Simulation summary

GaSc3N4 (Pmm2), at 8 GPa by HSE06 hybrid DFT -> calculated band-gap energy 2.20 eV
MoS2, two-dimensional (2D) nanosheet, biaxially strained in plane by +3% by DFT-LDA -> calculated band-gap energy 1.23 eV
V3B2 (P4/mbm), strained +3% in shear between [001] and [100] by GGA-PBEsol -> average DOS within approximately ±0.2 eV of the Fermi level 0.365 states/eV per atom, strain-induced change in total energy 6.034 meV/atom, shear stress σ_s 6.709 GPa
GeZrO4 (Pc), on the lattice of HfZrO4 by RPBE (remark: doubtful) -> reciprocal of the direction-averaged inverse hole effective mass 2.495 m₀
IrLi2S3 (C2/m) by GGA-PBE (remark: doubtful: it relaxed to a cell whose proportions differ from the given one's by over 8%; without LO-TO splitting) -> highest optical phonon frequency at Γ 472 1/cm
Cs2InBiCl6 (P4/mmm), +3% shear strain between [110] and [001] by PET-OMAD-S (machine-learned potential) -> strain-induced change in total energy -0.288 meV/atom, shear stress σ_s 0.005 GPa
ScInGa2O6 (R3), +0.8% biaxial strain in the (0001) plane by GGA-PBEsol -> unit cell dimension a 5.262 Å, lattice constant c 13.69 Å, density 5.999 g cm⁻³, mean nearest-neighbor separation 1.977 Å, shortest Sc–neighbor distance in the first coordination shell 2.075 Å, longest Sc bond length in the first coordination shell 2.176 Å
L10 FeNi (P4/mmm) by GGA-PBE -> average DOS within approximately ±0.2 eV of the Fermi level 0.636 states/eV per atom, Fermi-surface average of v_F 4.658 10⁵ m/s, spin polarization near the Fermi level -45.38 %, maximum spin magnetic moment on a single atom 2.630 μ_B, energy per atom referenced to the CuPt-type structure -70.26 meV/atom [observed: Fe0.5Ni0.5 (alloy, Fm-3m): ordered moment 2.54 μB (single crystal, for Fe, 300 K, disordered, neutron scattering)]
Ni2CoFe (R-3m) by r2SCAN meta-GGA -> average DOS within approximately ±0.2 eV of the Fermi level 0.902 states/eV per atom, Fermi-surface average of v_F 3.536 10⁵ m/s, spin polarization near the Fermi level -71.10 %, maximum spin magnetic moment on a single atom 2.781 μ_B
NbHfN2 (Imma), at p = 2.5 GPa by GGA-PBEsol -> longest Nb bond length in the first coordination shell 2.232 Å, dilatation ΔV/V -0.783 %
ordered Si0.5Ge0.5 (P3m1) by MACE-MPA-0 (machine-learned potential) (remark: without LO-TO splitting) -> highest optical phonon frequency at Γ 405 1/cm [observed: Si0.5Ge0.5 (diamond-type random alloy, Fd-3m): highest zone-centre phonon 490 cm⁻¹ (film, 300 K, Raman scattering)]
AlNiTi (Amm2) by SCAN -> average DOS within approximately ±0.4 eV of the Fermi level 0.706 states/eV per atom, spin polarization near the Fermi level 20.09 %, maximum spin magnetic moment on a single atom 0.802 μ_B
InAlGa2As2P2 (Pm) by r2SCAN meta-GGA -> calculated lowest direct bandgap 1.290 eV
ReMoSe4, two-dimensional (2D) nanosheet, in the unit cell of MoReS4 by GGA-PBEsol -> average DOS within approximately ±0.2 eV of the Fermi level 0.372 states/eV per atom
Sn2KAsF2 (P-6m2), at p = 2 GPa by LAK (remark: doubtful: the gap is so narrow that the bands may be crossed or inverted) -> calculated lowest direct bandgap 0.628 eV
Sr2KAsCl2 (P-6m2) by PET-MAD-S 1.6 (machine-learned potential) (remark: without LO-TO splitting) -> highest optical phonon frequency at Γ 206 1/cm